Within DFT (r2SCAN), a random alloy of Ni1.5Co1.5B (Pnma) is found to have a volume of 9.3 Å³ per atom. Within r²SCAN+rVV10, a random alloy of Cd0.938Ti0.062S (P63mc) is found to have a volume of 24.9 Å³ per atom. Within DFT (r2SCAN), a random alloy of TeO1.25S0.75 (P41212) (remark: The cell didn't keep the structure that is given, since its atoms moved up to 1.7 Å from their sites and it was strained by 5%, so its values are those of a distorted form) is found to have a volume of 20.8 Å³ per atom. Within DFT (r2SCAN), a random solid solution of Cr<sub>0.25</sub>Zn<sub>0.75</sub>Pt<sub>3</sub> (Pm-3m) is found to have a volume of 14.8 Å³ per atom. Within r²SCAN+rVV10, a random solid solution of SnTe<sub>0.5</sub>Sb<sub>0.5</sub> (Fm-3m) is found to have a volume of 29.7 Å³ per atom. In the lab, V4BaO9 (P2/c) shows a volume of 11.71 Å³/atom (200 K, diffraction). V<sub>4</sub>BaO<sub>9</sub> (P2/c) was studied in r²SCAN+U, where its volume equals 12.0 Å³ per atom. A random alloy of Pb0.255Mg0.745S (Fm-3m) was studied in r²SCAN+rVV10, where its volume equals 19.9 Å³ per atom. A random alloy of Sr4Ir0.25Pd0.75O6 (R-3c) was studied in DFT (r2SCAN), where its volume equals 14.8 Å³ per atom. Within DFT (r2SCAN), TmNa<sub>2</sub>RbF<sub>6</sub> (R3) is found to have a volume of 16.1 Å³ per atom. A random solid solution of Ni<sub>0.25</sub>Fe<sub>0.75</sub>CO<sub>3</sub> (R-3c) was studied in r²SCAN+U, where its volume equals 9.6 Å³ per atom. In experiments on GeS2 (I-42d), the volume is 22.88 Å³/atom (diffraction). GeS<sub>2</sub> (I-42d) was studied in DFT (r2SCAN), where its volume equals 24.2 Å³ per atom. A random alloy of B0.923Al0.077As (F-43m) was studied in DFT (r2SCAN), where its volume equals 14.3 Å³ per atom. Within DFT (r2SCAN), a random solid solution of Mo<sub>3</sub>Ge<sub>0.75</sub>Ga<sub>0.25</sub> (Pm-3n) is found to have a volume of 15.0 Å³ per atom. Within DFT (r2SCAN), BiGa<sub>8</sub>As<sub>7</sub> (F-43m) is found to have a volume of 23.8 Å³ per atom. A random solid solution of V<sub>0.25</sub>Ge<sub>0.75</sub>O<sub>2</sub> (P4<sub>2</sub>/mnm) was studied in r²SCAN+U, where its volume equals 9.4 Å³ per atom. Experimentally, YCrO4 (I41/amd) has a volume of 13.17 Å³/atom (diffraction). YCrO4 (I41/a) was studied in r²SCAN+U, where its volume equals 11.7 Å³ per atom. Within DFT (r2SCAN), InCu<sub>2</sub>Pd<sub>5</sub>Ca<sub>2</sub> (P4/mbm) is found to have a volume of 17.2 Å³ per atom. InMg<sub>2</sub>SbN<sub>4</sub> (Pmn2<sub>1</sub>) was studied in DFT (r2SCAN), where its volume equals 13.9 Å³ per atom. A random solid solution of Zn<sub>0.75</sub>Cr<sub>0.25</sub>O (P6<sub>3</sub>/mmc) was studied in DFT (r2SCAN), where its volume equals 11.4 Å³ per atom. In the lab, Ru4Cu3CaO12 (Im-3) shows a volume of 10.25 Å³/atom (diffraction). A-site-ordered perovskite Ru<sub>4</sub>Cu<sub>3</sub>CaO<sub>12</sub> was studied in DFT (r2SCAN), where its volume equals 10.2 Å³ per atom. Within r²SCAN+U, a random solid solution of BaMo<sub>0.5</sub>Zr<sub>0.5</sub>(PO<sub>4</sub>)<sub>2</sub> (P-1) is found to have a volume of 14.6 Å³ per atom. Cs<sub>2</sub>KRhC<sub>6</sub>N<sub>6</sub> (P2<sub>1</sub>/c) was studied in DFT (r2SCAN), where its volume equals 22.4 Å³ per atom. Experiment gives Lu2Si2O7 (C2/m) a volume of 12.51 Å³/atom (293 K, diffraction). Lu<sub>2</sub>Si<sub>2</sub>O<sub>7</sub> (C2/m) was studied in DFT (r2SCAN), where its volume equals 12.5 Å³ per atom. A random solid solution of Y<sub>5</sub>Si<sub>0.75</sub>Ga<sub>2.25</sub> (P6<sub>3</sub>/mcm) was studied in DFT (r2SCAN), where its volume equals 25.9 Å³ per atom.